Simulation summary

BiScSe2Te, two-dimensional (2D) nanosheet by DFT (PBE) (remark: doubtful) -> valence band maximum below the vacuum level 6.2 eV
K2NiF4-type SnBa2O4, -3.6% (001) biaxial strain by rigid-ion Morse (force field) -> cell volume per atom 16 Å³/atom; vs experiment: unstrained SnBa2O4 (I4/mmm): volume 16.17 Å³/atom (diffraction)
ordered Cd0.5Zn0.5WO4 (space group P2) by PET-MAD-S 1.6 (machine-learned potential) -> lowest ω_opt(Γ) (< 0 if imaginary) 63.02 cm-1
PbGeSSe (space group Pmc2_1), -1.5% (010) biaxial strain by DFT (PBEsol) -> longest Pb–X distance (X = first-shell neighbor) 3.551 Å, out-of-plane strain normal to (010) 1.757 %
polar orthorhombic ZrO2, -1.5% (001) biaxial strain by rigid-ion Morse (force field) -> energy relative to the unstrained structure 10.27 meV per atom, ⟨σ∥⟩ (tension positive) -9.792 GPa
BaLi4Se2I2 (space group P4/mmm) by MACE-MPA-0 (machine-learned potential) -> elastic stiffness c44 6.76 GPa, ν (Hill average) 0.296, polycrystalline longitudinal elastic wave velocity vl 3.234 km s⁻¹, shear sound speed (polycrystalline) 1.740 km s⁻¹, θD from the mean sound velocity 184.4 K
Al3PAs2 (space group I-4m2), uniaxial [001] strain of +1.2% by HSE06@PBE -> calculated electronic band gap 2.1 eV
TmP (space group Fm-3m) by DFT (PBEsol) (remark: not the ground state) -> total magnetic moment per atom 0.8 Bohr magnetons per atom
Al2CuO4 spinel by HSE06 hybrid DFT -> largest local magnetic moment (spin contribution) 0.660 μB
ordered Ga0.5Al0.5As (space group P3m1), -2.4% (0001) biaxial strain, out-of-plane dimension fixed by DFT (PBE) -> energy relative to the unstrained structure 14.96 meV per atom, ⟨σ∥⟩ (tension positive) -4.391 GPa
Ga2PSb (space group R3m), -2% biaxial strain in the (0001) plane by r2SCAN meta-GGA -> density of states N(E) averaged over approximately EF ± 0.2 eV 0.016 states/eV per atom, energy relative to the unstrained structure 9.717 meV per atom, ⟨σ∥⟩ (tension positive) -3.189 GPa
PdZnMg2 (space group Fm-3m) by DFT (PBE) -> cell volume per atom 17 Å³/atom
V2TiTaO8 (space group Cm), -2% (001) biaxial strain by PBEsol0 -> total magnetic moment per atom 0.2 Bohr magnetons per atom
ordered In0.5Ga0.5As0.5Sb0.5 (space group P3m1) by PET-OMAD-S (machine-learned potential) -> G_Hill 21.32 GPa, aggregate Young's modulus Y (VRH) 55.72 GPa, elastic stiffness c11 75.08 GPa, elastic stiffness c12 33.53 GPa, elastic stiffness c13 29.45 GPa, elastic stiffness c33 100.4 GPa
WTi (space group Cmmm) by PET-OMAD-S (machine-learned potential) -> lowest ω_opt(Γ) (< 0 if imaginary) 131.7 cm-1
Ba2CaTi3O9 (space group Cmm2) by PBE+U -> cell volume per atom 13 Å³/atom
SnTiBa2O6 (space group P4/mmm), +1% (110) biaxial strain by r2SCAN meta-GGA -> cell volume per atom 14 Å³/atom
zinc-blende InP (space group F-43m), -1% (001) biaxial strain by GW (G0W0 from PBE) -> calculated electronic band gap 1.1 eV; vs experiment: unstrained InP (cubic (-43m), F-43m): band gap 1.35 eV
CaPbHfTiO6 (space group Pm), at 12 GPa by MACE-MPA-0 (machine-learned potential) -> cell volume per atom 12 Å³/atom
Zn3STe2 (space group I-4m2) by Stillinger-Weber (force field) -> elastic stiffness c44 32.09 GPa, ν (Hill average) 0.331, polycrystalline longitudinal elastic wave velocity vl 4.690 km s⁻¹, shear sound speed (polycrystalline) 2.358 km s⁻¹, θD from the mean sound velocity 267.5 K
Zr2SiAs (space group Pmn2_1) by TPSS (remark: doubtful: it includes the strain energy of another functional's geometry) -> heat of formation -0.9 eV/atom
Zr6C5 (space group C2/m) by r2SCAN meta-GGA -> density of states N(E) averaged over approximately EF ± 0.4 eV 0.250 states/eV per atom
NiNa2F6 (space group Fm-3m) by PW91 (remark: doubtful) -> hole effective mass (harmonic mean over directions) 5.131 mₑ
ordered Cd0.4Hg0.4Zn0.2Te (space group R3m), +1.5% (0001) biaxial strain by DFT (PBEsol) -> cell volume per atom 34 Å³/atom
SnHf3O8 (space group P3m1), -2% biaxial strain in the (10-10) plane by MACE-MPA-0+D3(BJ) (machine-learned potential) -> energy relative to the unstrained structure -1.695 meV per atom, ⟨σ∥⟩ (tension positive) -0.456 GPa
Sc2TeSe (space group R-3m), on the lattice of Bi2TeSe by DFT (PBE) -> density of states N(E) averaged over approximately EF ± 0.2 eV 1.030 states/eV per atom
HfGeO4 (space group Pmmn) by DFT (PBE) -> mean nearest-neighbour distance 1.933 Å, ⟨d⟩ from the Ge site to its 4 NNs 1.919 Å
KB2C6 (space group Amm2) by DFT (PBE) -> cell volume per atom 14 Å³/atom
NaBaSi4 (space group P2/m) by WC -> calculated electronic band gap 0.0 eV
HfPbO3 (space group R3m), -1% (0001) biaxial strain by DFT (PBE) -> cell volume per atom 14 Å³/atom; vs experiment: unstrained HfPbO3 (Pbam): volume 14.10 Å³/atom (100 K, diffraction)
α-quartz SiO2 by DFT (PBE) (remark: without LO-TO splitting) -> highest phonon wavenumber at q = 0 (without LO–TO splitting) 1138 cm-1; vs experiment: highest zone-centre phonon 1157 cm⁻¹ (1.5 K, infrared reflectivity fit)
In2LiAgPt4 (space group P4/mmm) by DFT-LDA -> density of states N(E) averaged over approximately EF ± 0.2 eV 0.267 states/eV per atom